Compound; Space group; System; Method; Result; experiment
NaCl-type InTe; -; external pressure of 1.5 GPa; GGA-PBE; "unit-cell parameter a 6.214 angstrom; mass per unit volume 6.709 g/cm³; average nearest-neighbour interatomic distance 3.107 angstrom; distance from tellurium to the closest atom in its first coordination shell 3.107 angstrom; distance from Te to its farthest first-shell neighbor 3.107 angstrom; (V − V0)/V0 -3.417 %"; "InTe (Fm-3m) at ambient pressure: a = 6.177 Å (298 K); InTe (I4/mcm) at ambient pressure: density = 6.29 g/cm³ (298 K)"
TaAlSr4O8; C2/m, no. 12; -; GGA-PBE; "unit-cell parameter a 13.26 angstrom; lattice parameter b 3.949 angstrom; cell parameter along the c axis 7.834 angstrom; mass per unit volume 5.817 g/cm³; average nearest-neighbour interatomic distance 2.121 angstrom; cell angle beta (conventional cell) 107.2 deg"; -
SnGeSiO6; P2, no. 3; -; GGA-PBE; "unit-cell parameter a 5.397 angstrom; lattice parameter b 6.036 angstrom; cell parameter along the c axis 5.538 angstrom; mass per unit volume 3.297 g/cm³; average nearest-neighbour interatomic distance 1.702 angstrom; cell angle beta (conventional cell) 118.3 deg"; -
SnSSe; P2/m, no. 10; +1% [001] uniaxial strain; PBE+D3(BJ); "unit-cell parameter a 5.903 angstrom; lattice parameter b 3.750 angstrom; cell parameter along the c axis 6.556 angstrom; mass per unit volume 5.257 g/cm³; average nearest-neighbour interatomic distance 2.643 angstrom; distance from selenium to the closest atom in its first coordination shell 2.707 angstrom"; -
kesterite Cu2ZnSnSe4; I-4; +1% biaxial strain in the (001) plane; GGA-PBE; "unit-cell parameter a 5.827 angstrom; cell parameter along the c axis 11.39 angstrom; mass per unit volume 5.384 g/cm³; average nearest-neighbour interatomic distance 2.475 angstrom; distance from zinc to the closest atom in its first coordination shell 2.504 angstrom; distance from Zn to its farthest first-shell neighbor 2.504 angstrom"; "Cu2ZnSnSe4 (tetragonal, I-4): density = 5.657 g/cm³ (single crystal, grown by chemical transport, X-ray density); unstrained Cu2ZnSnSe4 (I-4): a = 5.68, c = 11.36 Å"
Pr3BePSe4; P-43m, no. 215; external pressure of 1 GPa; GGA-PBEsol; "unit-cell parameter a 6.163 angstrom; mass per unit volume 5.524 g/cm³; average nearest-neighbour interatomic distance 2.500 angstrom; distance from beryllium to the closest atom in its first coordination shell 2.157 angstrom; distance from Be to its farthest first-shell neighbor 2.157 angstrom; (V − V0)/V0 -1.602 %"; -
Al3As2Sb; I-4m2; -1% biaxial strain in the (001) plane; GGA-PBE; "unit-cell parameter a 4.130 angstrom; cell parameter along the c axis 17.82 angstrom; mass per unit volume 3.853 g/cm³; average nearest-neighbour interatomic distance 2.522 angstrom; distance from antimony to the closest atom in its first coordination shell 2.636 angstrom; distance from Sb to its farthest first-shell neighbor 2.636 angstrom"; -
Al2EuGe; Pnma, no. 62; -; PBE+U; "unit-cell parameter a 7.335 angstrom; lattice parameter b 4.326 angstrom; cell parameter along the c axis 11.32 angstrom"; a = 7.294, b = 4.306, c = 11.237 Å (powder X-ray diffraction, on the paper's own axes)
Ca4SbAs; I4mm; -; r²SCAN; "unit-cell parameter a 4.671 angstrom; cell parameter along the c axis 16.29 angstrom; mass per unit volume 3.335 g/cm³; average nearest-neighbour interatomic distance 3.083 angstrom"; -
Sn4S5Se3; Cm, no. 8; +0.8% [100] uniaxial strain; GGA-PBEsol; "unit-cell parameter a 12.87 angstrom; lattice parameter b 7.533 angstrom; cell parameter along the c axis 7.377 angstrom; mass per unit volume 4.930 g/cm³; average nearest-neighbour interatomic distance 2.610 angstrom; distance from tin to the closest atom in its first coordination shell 2.577 angstrom"; -
In6Se5S; -; two-dimensional crystal; GGA-PBEsol; "unit-cell parameter a 6.876 angstrom; average nearest-neighbour interatomic distance 2.602 angstrom; separation of the outermost nuclei along the surface normal 5.375 angstrom; distance from sulfur to the closest atom in its first coordination shell 2.529 angstrom; distance from S to its farthest first-shell neighbor 2.529 angstrom"; -
Al2InSc2N5; Immm, no. 71; -; r²SCAN; "unit-cell parameter a 3.094 angstrom; lattice parameter b 4.439 angstrom; cell parameter along the c axis 15.40 angstrom; mass per unit volume 5.162 g/cm³; average nearest-neighbour interatomic distance 2.122 angstrom; distance from scandium to the closest atom in its first coordination shell 2.130 angstrom"; -
MnAgSrF6; C2/c, no. 15; -; PBE+U; "unit-cell parameter a 5.965 angstrom; lattice parameter b 9.909 angstrom; cell parameter along the c axis 10.03 angstrom; cell angle beta (conventional cell) 92.60 deg"; -
Ta2ZrC3; P2_1/m, no. 11; +1% [001] uniaxial strain; r²SCAN; "unit-cell parameter a 5.553 angstrom; lattice parameter b 3.198 angstrom; cell parameter along the c axis 7.928 angstrom; mass per unit volume 11.54 g/cm³; average nearest-neighbour interatomic distance 2.248 angstrom; distance from tantalum to the closest atom in its first coordination shell 2.231 angstrom"; -
Ti3Hf2SiCN3; Imm2, no. 44; external pressure of 4.5 GPa; GGA-PBEsol; "unit-cell parameter a 3.113 angstrom; lattice parameter b 4.405 angstrom; cell parameter along the c axis 17.80 angstrom; mass per unit volume 7.931 g/cm³; average nearest-neighbour interatomic distance 2.131 angstrom; distance from carbon to the closest atom in its first coordination shell 2.086 angstrom"; -
LiNa5Se3; P-62m, no. 189; external pressure of 2 GPa; GGA-PBE; "unit-cell parameter a 7.785 angstrom; cell parameter along the c axis 4.117 angstrom; mass per unit volume 2.757 g/cm³; average nearest-neighbour interatomic distance 2.679 angstrom; average first-shell bond length around the Na site 2.991 angstrom"; -
trirutile MgSb2O6; -; -; GGA-PBEsol; "unit-cell parameter a 4.678 angstrom; cell parameter along the c axis 9.315 angstrom; mass per unit volume 5.927 g/cm³; average nearest-neighbour interatomic distance 2.002 angstrom"; a = 4.63, c = 9.21 Å (trirutile), density = 5.7 g/cm³ (bystromite)
Bi5SbTe6; P3m1, no. 156; -; PBE+D3(BJ); "unit-cell parameter a 4.402 angstrom; cell parameter along the c axis 23.86 angstrom; mass per unit volume 8.014 g/cm³; average nearest-neighbour interatomic distance 3.088 angstrom"; -
WHfN2; P-6m2, no. 187; -2.4% [0001] uniaxial strain; GGA-PBE; "unit-cell parameter a 2.986 angstrom; cell parameter along the c axis 5.615 angstrom; mass per unit volume 14.95 g/cm³; average nearest-neighbour interatomic distance 2.190 angstrom; distance from nitrogen to the closest atom in its first coordination shell 2.154 angstrom; distance from N to its farthest first-shell neighbor 2.584 angstrom"; -
ZrGeO4; I-4m2, no. 119; -; r²SCAN; "unit-cell parameter a 3.824 angstrom; cell parameter along the c axis 10.21 angstrom; mass per unit volume 5.068 g/cm³; average nearest-neighbour interatomic distance 1.927 angstrom; distance from oxygen to the closest atom in its first coordination shell 1.879 angstrom; distance from O to its farthest first-shell neighbor 2.438 angstrom"; -
NiPtCoRu; P4mm, no. 99; -; GGA-PBEsol; "unit-cell parameter a 2.625 angstrom; cell parameter along the c axis 7.141 angstrom; mass per unit volume 13.97 g/cm³; average nearest-neighbour interatomic distance 2.547 angstrom"; -
Ti6CN5; C2/m, no. 12; +0.75% (100) biaxial strain; r²SCAN; "unit-cell parameter a 5.197 angstrom; lattice parameter b 9.093 angstrom; cell parameter along the c axis 5.252 angstrom; mass per unit volume 5.249 g/cm³; average nearest-neighbour interatomic distance 2.109 angstrom; distance from nitrogen to the closest atom in its first coordination shell 2.121 angstrom"; -
SnCdO3; C2/m, no. 12; -3% (010) biaxial strain; GGA-PBE; "unit-cell parameter a 13.55 angstrom; lattice parameter b 3.407 angstrom; cell parameter along the c axis 6.303 angstrom; mass per unit volume 6.611 g/cm³; average nearest-neighbour interatomic distance 2.051 angstrom; distance from cadmium to the closest atom in its first coordination shell 2.138 angstrom"; unstrained SnCdO3 (perovskite type, Pnma): density = 7.615 g/cm³ (X-ray cell volume)
Ti2PbSrO6; I-42m, no. 121; +4.5% (001) biaxial strain; GGA-PBEsol; "unit-cell parameter a 5.766 angstrom; cell parameter along the c axis 7.618 angstrom; mass per unit volume 6.380 g/cm³; average nearest-neighbour interatomic distance 2.135 angstrom; distance from oxygen to the closest atom in its first coordination shell 1.905 angstrom; distance from O to its farthest first-shell neighbor 2.039 angstrom"; -